Relaxed structures from a DFT study of Pb on Si's site in ZrSiO4 (I41/amd)

They can include metastable forms and reference structures, such as a clean host or a free molecule. Learned potentials proposed many of the starting structures, and made any amorphous part.

A periodic cell (O64PbSi15Zr16, charge +1, net moment 1 μB), relaxed in HSE06 with forces of up to 0.31 eV/Å left:
96
Lattice="6.6226 -6.6226 5.988 6.6226 6.6226 5.988 -6.6226 -6.6226 5.988" pbc="T T T"
O 0.761 0.213 1.382
O 1.246 -1.779 2.716
O -1.192 -1.638 2.655
Si 0.009 -1.662 3.749
Zr 3.282 1.659 3.795
O 3.346 -2.871 4.178
O 3.326 -0.441 4.17
O -0.043 -2.866 4.841
O 0.018 -0.453 4.824
Si 3.329 -1.651 5.246
Zr -0.023 -4.923 5.289
O 4.545 -4.901 5.619
O -4.635 -4.925 5.684
O -2.16 -4.944 5.664
O 2.097 -4.937 5.672
O 2.115 1.65 5.734
O 4.554 1.668 5.682
O 2.116 -1.661 6.325
O 4.558 -1.632 6.319
Si -3.375 -4.96 6.745
Si 3.33 -4.947 6.729
Zr -0.002 -1.644 6.714
Zr 6.625 -1.404 6.688
Zr 6.622 4.897 6.735
Si 3.344 1.666 6.767
O 6.137 -6.152 7.011
O -0.013 -6.166 7.175
O -0.018 -3.734 7.157
O 6.62 0.523 7.168
O 6.606 2.897 7.155
O -3.316 -6.182 7.811
O 3.339 -6.172 7.791
O -3.418 -3.731 7.808
O 3.409 -3.728 7.798
O 3.358 0.448 7.847
O 3.345 2.882 7.844
Pb 6.62 -4.055 8.089
Zr -3.303 -8.278 8.244
Zr 3.32 -8.259 8.235
Si -0.006 -4.944 8.241
Zr 3.291 -1.64 8.245
Si 6.609 1.726 8.268
O 1.218 -1.661 8.633
O -1.214 -1.637 8.647
O 5.428 -1.613 8.648
O 7.819 -1.604 8.648
O -1.207 -8.299 8.668
O 1.221 -8.292 8.67
O -1.217 -4.92 9.314
O 1.219 -4.924 9.3
O 5.396 1.69 9.331
O 7.818 1.699 9.334
O 5.348 -4.923 9.465
O 7.901 -4.895 9.484
Si 0.006 -8.279 9.738
Si 0.009 -1.647 9.705
Zr 3.324 1.674 9.733
Zr 9.885 1.677 9.726
Zr 3.344 -4.962 9.773
Si 6.623 -1.549 9.761
O 3.322 -2.848 10.136
O 9.935 -2.844 10.143
O 3.302 -9.49 10.165
O 3.301 -7.063 10.151
O 3.285 -0.419 10.177
O 9.944 -0.414 10.172
O 0.003 -7.023 10.784
O 0 -2.846 10.797
O 6.622 -2.804 10.776
O 0.04 -0.419 10.762
O 6.618 -0.358 10.83
O -0.005 -9.472 10.867
Zr -0.044 -11.593 10.97
Si 3.298 -8.27 11.234
Zr 6.624 -4.971 11.189
Zr -0.001 -4.906 11.18
Si 3.317 -1.655 11.236
Si 9.932 -1.646 11.234
O 4.506 -4.981 11.712
O 2.067 -4.95 11.663
O 2.062 -8.261 12.299
O 4.503 -8.265 12.323
O 2.107 -1.727 12.309
O 11.149 -1.692 12.301
O 4.538 -1.641 12.308
O 8.715 -1.635 12.312
Si 3.278 -4.964 12.748
Zr 6.623 -1.634 12.731
O 6.627 -6.189 13.114
O 6.619 -3.725 13.091
O 3.244 -6.18 13.827
O 3.29 -3.754 13.83
Si 6.622 -4.948 14.127
Zr 3.333 -8.264 14.238
O 5.404 -4.953 15.215
O 7.825 -4.932 15.227

A periodic cell (O64PbSi15Zr16), relaxed in HSE06 with forces of up to 0.19 eV/Å left:
96
Lattice="6.6226 -6.6226 5.988 6.6226 6.6226 5.988 -6.6226 -6.6226 5.988" pbc="T T T"
O -1.208 -1.606 2.663
O 1.215 -1.585 2.657
Si 0.005 -1.638 3.738
Zr 3.391 1.653 3.822
O 3.317 -2.862 4.16
O 3.349 -0.435 4.168
O 0.01 -2.875 4.795
O 0.01 -0.455 4.855
Zr 0.009 -4.966 5.237
Si 3.324 -1.65 5.236
O -4.521 -4.968 5.64
O 4.521 -4.967 5.619
O -2.092 -4.969 5.677
O 2.1 -4.964 5.678
O 4.572 1.657 5.688
O 2.13 1.648 5.815
O 2.114 -1.658 6.313
O 4.541 -1.622 6.302
Zr 6.628 -1.578 6.647
Si -3.323 -4.969 6.738
Si 3.336 -4.97 6.734
Zr 0.009 -1.678 6.712
Zr 6.626 4.933 6.663
O 6.593 -6.289 6.827
O 6.611 -3.608 6.783
Si 3.377 1.654 6.803
O 0.007 -6.175 7.126
O 0.008 -3.758 7.13
O 6.63 0.458 7.174
O 6.633 2.876 7.175
O -3.366 -6.176 7.821
O 3.367 -6.181 7.811
O -3.369 -3.758 7.817
O 3.394 -3.759 7.814
O 3.404 0.43 7.862
O 3.395 2.877 7.862
Zr -3.314 -8.268 8.23
Zr 3.328 -8.27 8.228
Si 0.016 -4.968 8.208
Pb 6.674 -4.912 8.229
Zr 3.328 -1.667 8.229
Si 6.629 1.668 8.252
O -1.218 -8.195 8.599
O 1.228 -8.198 8.596
O -1.215 -1.726 8.605
O 1.232 -1.724 8.605
O 5.421 -1.72 8.638
O 7.84 -1.722 8.641
O -1.194 -4.965 9.286
O 1.225 -4.964 9.284
O 5.422 1.659 9.335
O 7.839 1.657 9.33
O 5.301 -5.012 9.639
Si 0.007 -8.218 9.656
O 7.984 -4.99 9.67
Si 0.008 -1.705 9.665
Si 6.629 -1.675 9.72
Zr 3.276 -4.969 9.798
Zr 3.337 1.655 9.751
Zr 9.919 1.656 9.751
O 9.939 -0.45 10.149
O 3.31 -9.489 10.155
O 3.288 -7.061 10.154
O 3.294 -2.878 10.154
O 9.969 -2.88 10.155
O 3.317 -0.449 10.152
O 0.008 -9.466 10.644
O 0.008 -0.465 10.666
O 0.009 -7.023 10.771
O 0.007 -2.899 10.776
O 6.626 -2.875 10.818
O 6.628 -0.444 10.781
Zr -0.001 -11.593 11.078
Si 3.311 -8.274 11.225
Zr 0.016 -4.952 11.222
Si 3.311 -1.663 11.225
Si 9.945 -1.664 11.223
Zr 6.629 -4.979 11.369
O 2.072 -4.968 11.674
O 4.509 -4.964 11.783
O 4.524 -8.28 12.299
O 2.096 -8.248 12.295
O 2.096 -1.678 12.295
O 4.525 -1.659 12.296
O 8.729 -1.664 12.291
O 11.159 -1.683 12.294
Zr 6.629 -1.638 12.695
Si 3.268 -4.965 12.784
O 6.625 -6.203 13.18
O 6.627 -3.733 13.177
O 3.249 -6.189 13.843
O 3.248 -3.743 13.844
Zr 3.314 -8.285 14.22
Si 6.631 -4.966 14.219
O 5.393 -4.968 15.258
O 7.866 -4.972 15.259

A periodic cell (O64PbSi15Zr16, charge -1, net moment 1 μB), relaxed in HSE06 with forces of up to 0.14 eV/Å left:
96
Lattice="6.6226 -6.6226 5.988 6.6226 6.6226 5.988 -6.6226 -6.6226 5.988" pbc="T T T"
O -1.2 -1.617 2.654
O 1.235 -1.606 2.701
Si -0.003 -1.653 3.747
O 1.427 1.163 3.773
Zr 3.388 1.623 3.869
O 3.328 -2.893 4.185
O 3.432 -0.476 4.151
O 0.001 -2.906 4.79
O -0.108 -0.52 4.909
Zr -0.005 -4.978 5.235
Si 3.313 -1.66 5.236
O 4.454 -5.081 5.562
O -2.106 -4.959 5.676
O 2.068 -4.974 5.681
O -4.548 -4.911 5.682
O 4.579 1.652 5.705
O 2.143 1.737 5.838
O 2.079 -1.645 6.287
O 4.498 -1.543 6.322
Zr 6.598 -1.587 6.602
Si 3.322 -4.976 6.725
O 6.136 -3.546 6.699
Zr -0.013 -1.696 6.727
Zr 6.631 5.057 6.698
Si -3.322 -4.977 6.75
Si 3.388 1.679 6.821
O 6.609 -6.202 6.924
O -0.001 -6.185 7.136
O -0.003 -3.769 7.142
O 6.629 0.471 7.152
O 6.641 2.902 7.171
O -3.306 -6.208 7.797
O 3.358 -6.173 7.817
O 3.368 -3.738 7.771
O -3.365 -3.783 7.859
O 3.359 0.452 7.876
O 3.417 2.898 7.881
Zr -3.304 -8.274 8.231
Zr 3.344 -8.252 8.232
Si 0.035 -4.979 8.229
Pb 7.008 -4.588 8.227
Zr 3.323 -1.655 8.229
Si 6.617 1.683 8.232
O -1.197 -8.237 8.583
O 1.249 -8.179 8.579
O -1.227 -1.711 8.629
O 1.222 -1.703 8.613
O 7.814 -1.717 8.601
O 5.388 -1.657 8.663
O -1.177 -4.968 9.309
O 1.253 -4.955 9.289
O 5.412 1.648 9.324
O 7.828 1.645 9.318
O 5.397 -4.986 9.535
Si 0.03 -8.209 9.639
Si 0.005 -1.689 9.684
Si 6.619 -1.674 9.709
Zr 9.901 1.637 9.731
Zr 3.409 -4.966 9.764
Zr 3.315 1.667 9.764
O 3.316 -9.483 10.149
O 3.304 -2.868 10.14
O 9.898 -0.476 10.119
O 3.319 -7.058 10.168
O 9.934 -2.893 10.16
O 3.29 -0.433 10.171
O 0.086 -9.454 10.621
O 0 -0.446 10.692
O 0.003 -7.018 10.754
O 0.014 -2.875 10.787
O 6.685 -2.9 10.778
O 6.639 -0.458 10.785
Zr -0.062 -11.585 11.136
Si 3.306 -8.28 11.228
Zr 0.052 -4.924 11.225
Si 3.311 -1.663 11.224
Si 9.939 -1.668 11.219
Zr 6.633 -5.037 11.316
O 2.099 -4.96 11.661
O 4.529 -4.974 11.757
O 2.08 -8.286 12.287
O 4.498 -8.322 12.329
O 2.105 -1.67 12.307
O 4.541 -1.683 12.276
O 8.737 -1.658 12.3
O 11.16 -1.655 12.28
Zr 6.64 -1.66 12.685
Si 3.286 -4.969 12.765
O 6.629 -6.207 13.179
O 6.63 -3.738 13.162
O 3.263 -6.201 13.819
O 3.272 -3.751 13.834
Zr 3.298 -8.298 14.216
Si 6.634 -4.963 14.218
O 5.39 -4.968 15.258
O 7.858 -4.966 15.274

A periodic cell (O64PbSi15Zr16, charge -2), relaxed in HSE06 with forces of up to 0.13 eV/Å left:
96
Lattice="6.6226 -6.6226 5.988 6.6226 6.6226 5.988 -6.6226 -6.6226 5.988" pbc="T T T"
O -1.197 -1.62 2.643
O 1.242 -1.62 2.724
Si -0.014 -1.659 3.75
O 1.439 0.969 3.923
Zr 3.327 1.6 3.902
O 3.506 -0.505 4.132
O 3.329 -2.909 4.197
O -0.004 -2.924 4.784
O -0.219 -0.558 4.926
Zr -0.007 -4.987 5.234
Si 3.307 -1.663 5.231
O 4.432 -5.122 5.55
O -2.102 -4.99 5.669
O 2.058 -4.978 5.685
O -4.536 -4.885 5.685
O 4.566 1.638 5.706
O 2.149 1.89 5.879
O 2.053 -1.622 6.255
O 4.466 -1.514 6.338
Zr 6.57 -1.645 6.585
Si 3.318 -4.974 6.722
O 6.051 -3.543 6.656
Zr -0.034 -1.702 6.728
Zr 6.63 5.088 6.696
Si -3.309 -4.968 6.756
Si 3.394 1.714 6.836
O 6.613 -6.196 6.934
O -0.007 -6.188 7.139
O -0.02 -3.774 7.148
O 6.613 0.465 7.137
O 6.635 2.899 7.169
O -3.342 -6.202 7.801
O 3.368 -6.166 7.819
O -3.249 -3.766 7.848
O 3.349 -3.724 7.753
O 3.328 0.47 7.872
O 3.467 2.914 7.912
Zr -3.302 -8.274 8.23
Zr 3.351 -8.241 8.232
Si 0.024 -4.985 8.241
Pb 7.188 -4.521 8.228
Zr 3.316 -1.646 8.224
Si 6.613 1.671 8.219
O -1.188 -8.249 8.569
O 1.258 -8.165 8.568
O -1.226 -1.691 8.631
O 1.221 -1.709 8.61
O 7.808 -1.669 8.594
O 5.374 -1.659 8.673
O -1.182 -4.991 9.326
O 1.255 -4.958 9.287
O 5.412 1.629 9.321
O 7.827 1.636 9.308
O 5.431 -4.958 9.512
Si 0.04 -8.205 9.626
Si 0.006 -1.685 9.686
Si 6.617 -1.672 9.704
Zr 9.898 1.626 9.724
Zr 3.467 -4.959 9.756
Zr 3.309 1.672 9.772
O 3.304 -2.865 10.138
O 9.916 -2.891 10.146
O 9.888 -0.479 10.114
O 3.327 -9.476 10.156
O 3.318 -7.056 10.168
O 3.276 -0.432 10.167
O 0.125 -9.457 10.59
O -0.003 -7.028 10.749
O 0.009 -0.442 10.69
O 0.009 -2.875 10.783
O 6.698 -2.893 10.778
O 6.634 -0.458 10.785
Zr -0.086 -11.559 11.172
Si 3.299 -8.275 11.233
Zr 0.049 -4.933 11.22
Si 3.306 -1.66 11.222
Si 9.933 -1.672 11.213
Zr 6.663 -5.067 11.287
O 2.099 -4.956 11.659
O 4.529 -4.98 11.749
O 2.073 -8.299 12.288
O 4.483 -8.317 12.341
O 2.105 -1.672 12.309
O 4.537 -1.67 12.272
O 11.157 -1.657 12.268
O 8.74 -1.648 12.301
Zr 6.643 -1.671 12.675
Si 3.287 -4.968 12.755
O 6.653 -6.206 13.178
O 6.616 -3.732 13.17
O 3.268 -6.197 13.813
O 3.278 -3.75 13.829
Zr 3.29 -8.304 14.214
Si 6.637 -4.96 14.22
O 5.389 -4.973 15.257
O 7.862 -4.956 15.275

A periodic cell (O64PbSi15Zr16, charge +1, net moment 1 μB), relaxed in HSE06 with forces of up to 0.24 eV/Å left:
96
Lattice="6.6226 -6.6226 5.988 6.6226 6.6226 5.988 -6.6226 -6.6226 5.988" pbc="T T T"
O -1.218 -1.621 2.66
O 1.215 -1.584 2.69
Si -0.015 -1.644 3.745
O 1.415 1.331 3.717
Zr 3.456 1.613 3.881
O 3.29 -2.888 4.168
O 3.384 -0.462 4.173
O 0.001 -2.881 4.805
O -0.103 -0.463 4.868
Zr 0.01 -4.978 5.231
Si 3.294 -1.671 5.239
O 4.477 -5.018 5.592
O 2.078 -4.992 5.688
O -4.565 -4.947 5.709
O -2.099 -4.947 5.68
O 4.583 1.644 5.723
O 2.143 1.664 5.82
O 2.071 -1.641 6.304
O 4.499 -1.615 6.313
Zr 6.581 -1.529 6.624
Si -3.309 -5.004 6.742
Si 3.325 -4.973 6.737
Zr -0.02 -1.696 6.729
Zr 6.616 5.036 6.714
O 6.32 -3.574 6.819
Si 3.379 1.658 6.827
O 6.62 -6.182 6.966
O -0.01 -6.186 7.139
O 0.003 -3.766 7.134
O 6.652 0.483 7.171
O 6.635 2.908 7.181
O -3.295 -6.208 7.818
O 3.363 -6.166 7.843
O 3.338 -3.75 7.804
O -3.52 -3.811 7.854
O 3.364 0.44 7.884
O 3.391 2.882 7.878
Pb 7.225 -4.602 8.142
Zr -3.322 -8.294 8.234
Zr 3.323 -8.271 8.235
Si 0.017 -4.972 8.212
Zr 3.301 -1.657 8.234
Si 6.622 1.697 8.251
O -1.216 -8.233 8.599
O 1.224 -8.192 8.609
O 7.789 -1.849 8.612
O -1.242 -1.724 8.632
O 1.202 -1.701 8.627
O 5.375 -1.615 8.639
O 1.224 -4.958 9.295
O -1.187 -4.934 9.297
O 5.415 1.652 9.337
O 7.831 1.656 9.332
O 5.44 -4.895 9.444
Si 0 -8.217 9.668
Si -0.016 -1.687 9.696
Si 6.581 -1.699 9.705
Zr 9.903 1.642 9.737
Zr 3.248 -4.967 9.753
Zr 3.318 1.661 9.764
O 3.309 -2.883 10.146
O 9.879 -0.48 10.122
O 3.285 -9.483 10.155
O 3.327 -7.047 10.171
O 9.947 -2.907 10.165
O 3.278 -0.439 10.178
O 0.007 -9.45 10.681
O 6.566 -2.993 10.7
O -0.028 -0.448 10.718
O -0.019 -7 10.762
O 0.001 -2.875 10.802
O 6.651 -0.503 10.796
Zr -0.068 -11.604 11.119
Si 3.292 -8.276 11.233
Si 3.303 -1.668 11.231
Si 9.921 -1.677 11.224
Zr 0.038 -4.909 11.254
Zr 6.662 -5.032 11.373
O 2.096 -4.959 11.654
O 4.527 -4.982 11.689
O 2.064 -8.252 12.293
O 4.487 -8.335 12.334
O 2.094 -1.678 12.313
O 4.534 -1.686 12.284
O 8.706 -1.697 12.297
O 11.138 -1.645 12.294
Si 3.308 -4.975 12.745
Zr 6.616 -1.648 12.715
O 6.622 -6.205 13.193
O 6.635 -3.75 13.164
O 3.271 -6.203 13.807
O 3.291 -3.764 13.819
Zr 3.294 -8.281 14.221
Si 6.63 -4.964 14.237
O 5.384 -4.972 15.266
O 7.849 -4.964 15.295

A periodic cell (O64PbSi15Zr16, charge +4, net moment 2 μB), relaxed in DD-RSH-CAM with forces of up to 0.15 eV/Å left:
96
Lattice="6.6226 -6.6226 5.988 6.6226 6.6226 5.988 -6.6226 -6.6226 5.988" pbc="T T T"
O 1.169 -1.595 2.622
O -1.214 -1.674 2.651
Si -0.009 -1.647 3.744
Zr 3.463 1.533 3.906
O 3.276 -2.907 4.137
O 3.299 -0.502 4.182
O 0.01 -2.866 4.803
O -0.035 -0.432 4.823
Zr 0.025 -4.955 5.227
Si 3.242 -1.718 5.23
O -2.181 -4.999 5.599
O 2.091 -4.96 5.647
O 4.513 -5.036 5.638
O 4.605 1.608 5.714
O 2.191 1.619 5.766
O -4.76 -5.015 6.08
O 2.062 -1.7 6.33
O 4.46 -1.658 6.28
Zr 6.475 -1.513 6.55
Si -3.271 -5.093 6.747
Si 3.295 -4.99 6.72
Zr 0.002 -1.659 6.739
Si 3.404 1.629 6.801
Zr 6.617 4.775 6.751
O 6.302 -3.627 6.888
O -0.026 -6.144 7.12
O -0.042 -3.736 7.142
O 6.677 0.443 7.136
O 6.656 2.819 7.148
O 3.269 -6.193 7.811
O -3.318 -3.789 7.798
O 3.337 -3.801 7.827
O 3.4 2.846 7.845
O -3.197 -6.219 7.868
O 3.386 0.424 7.859
O 5.802 -5.89 8.068
Pb 7.834 -3.863 8.067
Zr -3.311 -8.319 8.204
Zr 3.283 -8.301 8.222
Si -0.028 -4.947 8.198
Si 6.665 1.616 8.237
Zr 3.28 -1.678 8.251
O -1.22 -8.233 8.573
O 1.202 -8.207 8.583
O 5.392 -1.602 8.611
O 7.819 -1.811 8.67
O -1.173 -1.581 8.698
O 1.211 -1.605 8.698
O 5.458 -5.257 8.985
O -1.188 -4.932 9.317
O 1.177 -4.949 9.29
O 5.462 1.634 9.306
O 7.867 1.622 9.298
O 7.988 -5.136 9.539
Si -0.014 -8.203 9.626
Zr 3.134 -4.988 9.718
Si 6.536 -1.668 9.73
Zr 3.393 1.636 9.672
Zr 9.925 1.65 9.707
Si 0.03 -1.572 9.798
O 3.293 -2.88 10.127
O 9.954 -2.898 10.127
O 9.933 -0.464 10.126
O 3.267 -9.53 10.169
O 3.277 -7.095 10.155
O 3.266 -0.439 10.178
O -0.025 -9.415 10.669
O -0.036 -7.007 10.728
O 6.556 -2.984 10.669
O 0.014 -2.845 10.815
O 6.633 -0.483 10.799
O -0.003 -0.406 10.954
Zr -0.089 -11.46 11.074
Si 3.274 -8.314 11.238
Zr 0.045 -4.934 11.207
Si 3.293 -1.675 11.219
Si 9.937 -1.69 11.21
Zr 6.761 -4.999 11.36
O 4.563 -4.979 11.525
O 2.126 -4.967 11.628
O 2.062 -8.355 12.328
O 4.504 -8.282 12.316
O 2.093 -1.68 12.315
O 4.521 -1.684 12.264
O 8.718 -1.705 12.271
O 11.146 -1.669 12.301
Si 3.392 -4.956 12.658
Zr 6.615 -1.625 12.694
O 6.691 -3.748 13.137
O 6.678 -6.165 13.169
O 3.364 -6.163 13.752
O 3.36 -3.772 13.755
Zr 3.456 -8.157 14.232
Si 6.682 -4.943 14.223
O 5.436 -4.942 15.255
O 7.863 -4.943 15.338

A periodic cell (O64PbSi15Zr16, charge +3, net moment 1 μB), relaxed in DD-RSH-CAM with forces of up to 0.19 eV/Å left:
96
Lattice="6.6226 -6.6226 5.988 6.6226 6.6226 5.988 -6.6226 -6.6226 5.988" pbc="T T T"
O -1.202 -1.672 2.647
O 1.18 -1.591 2.626
Si -0.003 -1.65 3.741
Zr 3.49 1.559 3.909
O 3.29 -2.899 4.139
O 3.322 -0.495 4.177
O 0.012 -2.883 4.79
O -0.016 -0.473 4.854
Zr 0.034 -4.954 5.231
Si 3.264 -1.706 5.229
O -2.217 -4.975 5.61
O 2.103 -4.963 5.648
O 4.51 -5.045 5.604
O 4.623 1.617 5.715
O 2.195 1.626 5.778
O -4.811 -5.059 6.097
O 2.08 -1.7 6.329
O 4.482 -1.635 6.275
Zr 6.518 -1.501 6.546
Si 3.321 -4.992 6.72
Zr 0.006 -1.66 6.738
Si -3.312 -5.077 6.758
O 6.29 -3.577 6.817
Si 3.411 1.635 6.796
Zr 6.616 4.812 6.755
O -0.014 -6.145 7.106
O -0.02 -3.742 7.131
O 6.695 0.46 7.14
O 6.663 2.843 7.15
O 3.263 -6.192 7.804
O -3.423 -3.801 7.819
O 3.363 -3.789 7.803
O 3.423 2.854 7.843
O -3.2 -6.22 7.862
O 3.4 0.429 7.857
Pb 7.647 -4.058 8.092
Zr -3.301 -8.311 8.205
Zr 3.303 -8.277 8.218
O 5.855 -5.694 8.182
Si 0.012 -4.951 8.194
Zr 3.293 -1.683 8.242
Si 6.667 1.637 8.235
O -1.211 -8.222 8.56
O 1.212 -8.194 8.565
O 7.802 -1.902 8.638
O 5.393 -1.593 8.613
O -1.188 -1.594 8.688
O 1.206 -1.603 8.69
O 5.418 -5.204 9.284
O -1.161 -4.922 9.302
O 1.215 -4.948 9.277
O 5.463 1.637 9.306
O 7.863 1.636 9.303
Si -0.002 -8.189 9.609
O 8.042 -5.156 9.615
Zr 3.234 -4.996 9.709
Si 6.554 -1.678 9.714
Zr 3.398 1.641 9.663
Zr 9.92 1.644 9.704
Si 0.016 -1.573 9.784
O 3.297 -7.103 10.148
O 3.305 -2.871 10.122
O 9.992 -2.898 10.138
O 9.909 -0.477 10.114
O 3.256 -9.533 10.166
O 3.263 -0.43 10.177
O -0.007 -9.408 10.635
O -0.021 -6.996 10.715
O 6.565 -2.961 10.693
O 0.015 -2.834 10.815
O 6.657 -0.481 10.777
O -0.012 -0.4 10.932
Zr -0.1 -11.454 11.049
Si 3.282 -8.314 11.23
Zr 0.078 -4.918 11.189
Si 3.295 -1.669 11.214
Si 9.947 -1.686 11.208
Zr 6.717 -5.017 11.311
O 2.134 -4.969 11.623
O 4.56 -4.981 11.585
O 2.066 -8.31 12.305
O 4.499 -8.316 12.32
O 2.095 -1.673 12.311
O 4.524 -1.682 12.259
O 8.731 -1.709 12.268
O 11.154 -1.65 12.298
Si 3.37 -4.969 12.682
Zr 6.625 -1.639 12.676
O 6.686 -3.745 13.123
O 6.673 -6.169 13.157
O 3.335 -6.181 13.766
O 3.336 -3.778 13.771
Zr 3.407 -8.211 14.222
Si 6.685 -4.942 14.199
O 5.434 -4.942 15.232
O 7.865 -4.944 15.32

A periodic cell (O64PbSi15Zr16, charge +2), relaxed in DD-RSH-CAM with forces of up to 0.19 eV/Å left:
96
Lattice="6.6226 -6.6226 5.988 6.6226 6.6226 5.988 -6.6226 -6.6226 5.988" pbc="T T T"
O -1.239 -1.752 2.715
O 1.175 -1.607 2.683
O 1.451 1.412 3.67
Si -0.022 -1.666 3.778
Zr 3.513 1.592 3.891
O 3.285 -2.884 4.139
O 3.341 -0.476 4.184
O 0.007 -2.894 4.832
O -0.029 -0.496 4.901
Zr 0.014 -4.96 5.24
Si 3.277 -1.689 5.236
O -2.222 -4.956 5.645
O 2.077 -4.962 5.642
O 4.471 -5.011 5.567
O 4.627 1.641 5.721
O 2.199 1.631 5.804
O -4.791 -5.042 6.017
O 2.087 -1.689 6.338
O 4.49 -1.615 6.287
Zr 6.555 -1.463 6.582
Si 3.305 -4.991 6.697
Si -3.354 -5.034 6.779
O 6.301 -3.516 6.802
Zr -0.004 -1.676 6.771
Si 3.423 1.641 6.811
Zr 6.569 4.968 6.831
O -0.006 -6.149 7.124
O 6.69 0.519 7.146
O 0.002 -3.749 7.15
O 6.653 2.918 7.174
O 6.11 -6.031 7.703
O 3.238 -6.204 7.764
O 3.363 -3.789 7.785
O -3.221 -6.209 7.861
O -3.491 -3.804 7.86
O 3.401 0.436 7.876
O 3.409 2.854 7.867
Zr -3.319 -8.297 8.217
Zr 3.298 -8.288 8.23
Si 0.053 -4.954 8.214
Pb 7.361 -4.276 8.173
Zr 3.296 -1.672 8.249
Si 6.648 1.701 8.24
O -1.217 -8.201 8.574
O 1.202 -8.187 8.579
O 7.783 -1.882 8.613
O 5.382 -1.575 8.616
O -1.21 -1.605 8.696
O 1.191 -1.599 8.703
O 5.52 -5.413 8.915
O -1.124 -4.908 9.317
O 1.271 -4.945 9.28
O 5.449 1.652 9.327
O 7.847 1.661 9.309
Si -0.009 -8.171 9.634
Zr 3.339 -5.023 9.636
Si 6.561 -1.698 9.698
Zr 3.365 1.641 9.708
Zr 9.911 1.648 9.686
Si -0.007 -1.568 9.795
O 3.313 -7.105 10.133
O 3.314 -2.877 10.12
O 9.879 -0.477 10.117
O 3.227 -9.53 10.183
O 9.986 -2.895 10.158
O 3.256 -0.436 10.188
O -0.015 -9.395 10.646
O 6.548 -3.045 10.598
O -0.01 -6.973 10.733
O 0.004 -2.8 10.847
O 6.645 -0.525 10.797
O -0.04 -0.375 10.923
Zr -0.113 -11.458 11.093
Si 3.284 -8.303 11.232
Zr 0.113 -4.866 11.219
Si 3.281 -1.678 11.223
Si 9.923 -1.679 11.219
Zr 6.74 -5.06 11.335
O 4.592 -5.005 11.542
O 2.169 -4.966 11.603
O 2.069 -8.252 12.298
O 4.489 -8.337 12.33
O 2.085 -1.651 12.332
O 4.518 -1.695 12.263
O 8.699 -1.73 12.268
O 11.121 -1.645 12.319
Si 3.395 -4.977 12.66
Zr 6.61 -1.632 12.702
O 6.673 -3.745 13.123
O 6.67 -6.167 13.183
O 3.355 -6.182 13.755
O 3.365 -3.778 13.75
Zr 3.343 -8.252 14.222
Si 6.675 -4.931 14.219
O 5.427 -4.93 15.244
O 7.856 -4.934 15.328

A periodic cell (O64PbSi15Zr16, charge +1, net moment 1 μB), relaxed in DD-RSH-CAM with forces of up to 0.24 eV/Å left:
96
Lattice="6.6226 -6.6226 5.988 6.6226 6.6226 5.988 -6.6226 -6.6226 5.988" pbc="T T T"
O 0.767 0.211 1.366
O 1.238 -1.767 2.716
O -1.184 -1.642 2.655
Si 0.009 -1.664 3.749
Zr 3.281 1.661 3.801
O 3.345 -2.861 4.181
O 3.324 -0.445 4.171
O -0.035 -2.86 4.841
O 0.013 -0.462 4.824
Si 3.329 -1.648 5.247
Zr -0.021 -4.923 5.288
O 4.54 -4.909 5.621
O -4.626 -4.934 5.68
O -2.167 -4.944 5.664
O 2.107 -4.939 5.672
O 2.129 1.65 5.738
O 4.549 1.669 5.684
O 2.125 -1.656 6.326
O 4.554 -1.623 6.316
Si -3.377 -4.959 6.743
Si 3.333 -4.948 6.729
Zr -0.003 -1.646 6.712
Zr 6.625 -1.394 6.684
Zr 6.623 4.884 6.731
Si 3.348 1.667 6.771
O 6.172 -6.155 6.991
O -0.013 -6.157 7.172
O -0.017 -3.744 7.155
O 6.618 0.526 7.171
O 6.607 2.889 7.159
O -3.322 -6.172 7.81
O 3.345 -6.164 7.793
O -3.422 -3.739 7.806
O 3.412 -3.735 7.797
O 3.362 0.457 7.849
O 3.35 2.876 7.846
Pb 6.611 -4.067 8.106
Zr -3.307 -8.278 8.245
Zr 3.321 -8.259 8.236
Si -0.007 -4.946 8.24
Zr 3.289 -1.64 8.244
Si 6.61 1.722 8.268
O 1.211 -1.666 8.63
O -1.206 -1.645 8.642
O 5.434 -1.615 8.65
O 7.813 -1.606 8.65
O -1.202 -8.292 8.666
O 1.213 -8.286 8.668
O -1.209 -4.925 9.314
O 1.207 -4.928 9.302
O 5.404 1.692 9.331
O 7.812 1.698 9.333
O 5.348 -4.914 9.489
O 7.892 -4.89 9.502
Si 0.004 -8.281 9.734
Si 0.008 -1.65 9.7
Zr 3.328 1.676 9.735
Zr 9.882 1.68 9.729
Zr 3.337 -4.961 9.784
Si 6.623 -1.546 9.758
O 3.32 -2.841 10.137
O 9.936 -2.836 10.144
O 3.297 -9.481 10.166
O 3.302 -7.069 10.152
O 3.29 -0.429 10.174
O 9.942 -0.423 10.17
O 0.035 -0.426 10.746
O 0.002 -7.033 10.783
O 0 -2.841 10.795
O 6.622 -2.791 10.776
O 6.618 -0.364 10.827
O -0.006 -9.469 10.855
Zr -0.043 -11.599 10.955
Si 3.296 -8.269 11.234
Zr 6.624 -4.975 11.21
Zr -0.003 -4.906 11.175
Si 3.316 -1.655 11.235
Si 9.934 -1.644 11.235
O 2.069 -4.951 11.667
O 4.49 -4.98 11.719
O 2.066 -8.251 12.295
O 4.494 -8.266 12.321
O 2.113 -1.724 12.305
O 11.145 -1.686 12.301
O 4.53 -1.642 12.307
O 8.724 -1.635 12.312
Zr 6.623 -1.633 12.732
Si 3.272 -4.964 12.754
O 6.626 -6.184 13.114
O 6.62 -3.731 13.091
O 3.242 -6.173 13.831
O 3.281 -3.76 13.834
Si 6.622 -4.949 14.124
Zr 3.332 -8.264 14.235
O 5.412 -4.952 15.21
O 7.817 -4.935 15.222
